Calculated properties

[r2SCAN, from the optical spectrum] mu-phase Ta₇Fe₆: Drude plasma frequency = 2.34 eV
[r2SCAN+rVV10] Li₅InS₄ (Pmmn): bulk elastic modulus = 37 GPa
[DFT (PBEsol)] HoPdGa (Pnma) (remark: 4f moments left out): magnetic moment per atom = 0.00 μ_B/atom
[r2SCAN+rVV10] Ta₂Cr(102) surface (I4/mmm): surface energy γ = 3.06 J/m²
[r2SCAN meta-GGA] Fe₂Sc₂S₅(010) surface (Cmc2₁): surface energy γ = 0.29 J/m²
[r2SCAN meta-GGA] KSc(CO₃)₂ (R3̄): largest principal value of the r2SCAN BTE lattice thermal conductivity tensor at room temperature = 2.48 W/(m K)
[r2SCAN meta-GGA] CdTeO₄(111) surface (Pbcn): surface energy γ = 0.76 J/m²
[r2SCAN meta-GGA] Nb₁₃Pd₃(011̄2) surface (R3̄m): surface energy γ = 2.22 J/m²
[HSE06, on the structure from r2SCAN+U] Fe₃O₄ (Cmcm): clamped-ion dielectric permittivity ε(∞) = 7.10
[Meep, on r2SCAN] PdAuSb₂ (P3̄m1): wire-grid polarizer extinction ratio at 248 nm = 22.8 dB, 248 nm transmittance as a wire-grid polarizer = 44 %
[r2SCAN+rVV10] BiInTe (Pnma): magnetic moment per atom = 0.00 μ_B/atom
[r2SCAN meta-GGA] Ti₂CdC MAX phase: min. plasma freq. over all directions = 1.79 eV, largest principal value of the plasma frequency tensor = 4.94 eV, plasma frequency along the a axis = 4.94 eV, Drude plasma frequency for E ∥ b = 4.94 eV, plasma energy along the c direction = 1.79 eV, vF (rms) = 4.77 10⁵ m/s
[r2SCAN+DMFT at 600 K with a fixed double counting] G-phase Hf₆Co₁₆Ge₇, double counting: fixed, bands: r2scan, kelvin: 600 (remark: with mostly assumed scattering): paramagnetic-state electron thermal conductivity at 600 K from dynamical mean-field theory = 9.0 W/(m K)
[r2SCANh] Li₃SbO₄ (P2/c): calculated Eg^dir = 5.19 eV, bandgap calculated with spin–orbit coupling (SOC) = 5.12 eV, calculated density = 4.60 g/cc, energy above the lowest-energy combination of other phases = -41 meV/atom
[r2SCAN meta-GGA] Cu₂ZnSiSe₂S₂ (P1), temperature: 300: largest principal value of the r2SCAN BTE lattice thermal conductivity tensor at room temperature = 5.29 W/(m K), r2SCAN-BTE orientationally averaged lattice thermal conductivity at room temperature in the isotopically pure limit = 5.06 W/(m K), four-phonon scattering rate of heat-carrying phonons normalized to their total rate at room temperature (Boltzmann equation, r2SCAN functional) = 10.7 %, r2SCAN BTE mean free path Λ50 at 50% thermal conductivity accumulation at room temperature = 127.0 nm, lattice thermal conductivity κa at room temperature from r2SCAN BTE calculations = 5.04 W/(m K), lattice thermal cond. κ_latt ∥ b (T = 300 K, r2SCAN, Boltzmann eq.) = 4.89 W/(m K)
[r2SCAN+rVV10] NbMo₃ (Fm3̄m): calculated density = 9.87 g/cc, energy above the lowest-energy combination of other phases = -2 meV/atom, cohesive energy = 6.28 eV atom⁻¹, density of states at the Fermi energy = 0.52 per eV per atom
[r2SCAN+U] LiMnFeF₆ (P321): E_f = -2.88 eV atom⁻¹
[HSE06 hybrid DFT] dugganite-type Pb₃Zn₃V₂TeO₁₄: magnetic moment per atom = 0.00 μ_B/atom
[time-dependent r2SCAN] Tl₆TeO₁₂ (R3̄): main peak position of the TDDFT energy-loss function = 20.9 eV
[r2SCAN+rVV10] Sr₂In₂S₅ (P3̄m1): magnetic moment per atom = 0.00 μ_B/atom
[r2SCAN+U] Li5Bi2Fe3O10 (P1): largest site-resolved magnetic moment = 3.88 μ_B, μ0M = 0.00 T, FM stabilisation energy against the most favourable competing order = -11 meV per magnetic atom
[r2SCAN meta-GGA] Na₄Ge₂Te₅ (P1̄): V/N = 31.3 A^3/atom; vs experimental value: volume 31.18 Å³/atom (diffraction)
[r2SCAN+rVV10] RbY3Te4 (P63/mmc): E_f = -1.60 eV atom⁻¹
[HSE06 hybrid DFT] Pb₂(SO₄)F₂ (C2/c): calculated band gap = 5.06 eV
[DFT (PBEsol)] Sc2Zr3N4 (P-3m1), wavelength: 633, thickness: 10: minimum plasma energy over polarizations = 2.59 eV, plasma frequency anisotropy ωp,mid/ωp,max along the principal axes = 0.99, reflectance R at λ = 633 nm = 49 %, plasmonic FOM (−Re ε/Im ε) at 633 nm = 0.35, lightness L* = 69, a* value = 8
[r2SCAN meta-GGA] ordered CuAlTe₀.₅S₁.₅ (C2): lattice thermal conductivity κa at room temperature from r2SCAN BTE calculations = 6.32 W/(m K), lattice thermal cond. κ_latt ∥ b (T = 300 K, r2SCAN, Boltzmann eq.) = 5.01 W/(m K), κL,c(300 K) from DFT (r2SCAN) + phonon BTE = 5.92 W/(m K), r2SCAN BTE mean free path Λ50 at 50% thermal conductivity accumulation at room temperature = 167.6 nm, r2SCAN-BTE orientationally averaged lattice thermal conductivity at room temperature in the isotopically pure limit = 5.78 W/(m K), four-phonon scattering rate of heat-carrying phonons normalized to their total rate at room temperature (Boltzmann equation, r2SCAN functional) = 12.6 %
[r2SCAN meta-GGA] melilite-type Ca₂BeSi₂O₇: calculated density = 3.12 g/cc, energy above the lowest-energy combination of other phases = -11 meV/atom, cohesive energy = 6.32 eV atom⁻¹; vs experimental value: density 3.03 g/cm³ (gugiaite)
[strained cells' levels (r2SCAN, without spin-orbit coupling)] As2TeSe2 (C2/m): valence-band deformation potential = 2.2 eV
[an independent-particle absorption spectrum (r2SCAN, shifted to HSE06's gap)] InAl₂N₃ (Cmc2₁): calculated blueshift of the optical absorption onset from the electronic band gap = 0.06 eV, Δn at 589 nm = 0.033, index of refraction n for 589 nm light = 2.21
[r2SCAN meta-GGA] Mn₂FeAl₃ (C2/m), without spin polarization: calculated density = 5.65 g/cc, cohesive energy = 3.61 eV atom⁻¹, density of states at the Fermi energy = 0.609 per eV per atom
[r2SCAN meta-GGA] Ti4Se (P2/c): magnetic moment per atom = 0.00 μ_B/atom
[r2SCAN meta-GGA] Zn2Ge2As3P (C2): lattice thermal conductivity κa at room temperature from r2SCAN BTE calculations = 18.57 W/(m K), lattice thermal cond. κ_latt ∥ b (T = 300 K, r2SCAN, Boltzmann eq.) = 19.67 W/(m K), κL,c(300 K) from DFT (r2SCAN) + phonon BTE = 18.89 W/(m K), r2SCAN BTE mean free path Λ50 at 50% thermal conductivity accumulation at room temperature = 220.3 nm, r2SCAN-BTE orientationally averaged lattice thermal conductivity at room temperature in the isotopically pure limit = 19.89 W/(m K), four-phonon scattering rate of heat-carrying phonons normalized to their total rate at room temperature (Boltzmann equation, r2SCAN functional) = 7.6 %